First-principles data

## K2MgGeCl6 [R-3]
DFT-PBEsol results
formation energy: -1.6 eV atom⁻¹

## Hf8Rh2AgAu [I4/mmm]
DFT-r2SCAN results
formation energy: -0.5 eV atom⁻¹

## Fe2CuAl3 [P4/mmm], ε = +1.5% along [110], all other strain components zero
DFT-PBEsol results
lowest zone-centre optic mode frequency (negative when imaginary): 143.2 cm⁻¹

## Al6WO12 [R-3], pressurized to 6 GPa
DFT-PBEsol results
remark: without LO-TO splitting
top zone-centre optical mode: 901 cm⁻¹

## LuO3 [Cmcm], -1% biaxial strain in the (001) plane
DFT-HSE06 results
average DOS within approximately ±0.2 eV of the Fermi level: 0.329 states/eV per atom
strain-induced change in total energy: 1.287 meV per atom
mean in-plane stress σ∥ (positive = tensile): -1.781 GPa

## Mg2ZrN2 [P-3m1], -1% uniaxial strain along [0001]
DFT-HSE06 results
average DOS within approximately ±0.2 eV of the Fermi level: 0.168 states/eV per atom
strain-induced change in total energy: 1.051 meV per atom
uniaxial normal stress (compression negative): -2.437 GPa

## RbScTeSe [P1]
r2SCAN+D3(BJ)-ATM results
remark: doubtful
CBM effective mass: 0.68 m_0

## YCuGa2Al4 [P4/mmm]
DFT (LDA) results
formation energy: -0.3 eV atom⁻¹

## Ba2Sc2O5 [C2/m]
DFT-r2SCAN results
lowest zone-centre optic mode frequency (negative when imaginary): 83.36 cm⁻¹
average high-frequency dielectric constant: 3.858
static refractive index n(0) averaged over directions: 1.964

## PbCO2Cl [C2/m], (010) in-plane biaxial strain of +2%
DFT-r2SCAN results
lattice constant a: 6.049 angstrom
lattice parameter b: 5.857 angstrom
c-axis lattice parameter: 9.663 angstrom
D_calc: 5.589 g/cc
nearest-neighbor distance averaged over all atoms: 1.840 angstrom
shortest bond length from Pb to its first coordination sphere: 2.482 angstrom
measured: PbCO2Cl (C2/m): a = 5.941, b = 5.871, c = 9.421 Å (powder X-ray diffraction, on the paper's own axes)

## SrYAu2Zn2 [P-3m1]
DFT-PBEsol results
bulk modulus B: 64 GPa

## GaAl2P3 [I-4m2], (001) in-plane biaxial strain of -2%
PBEsol+D3(BJ) results
atomic volume: 20 Å^3/atom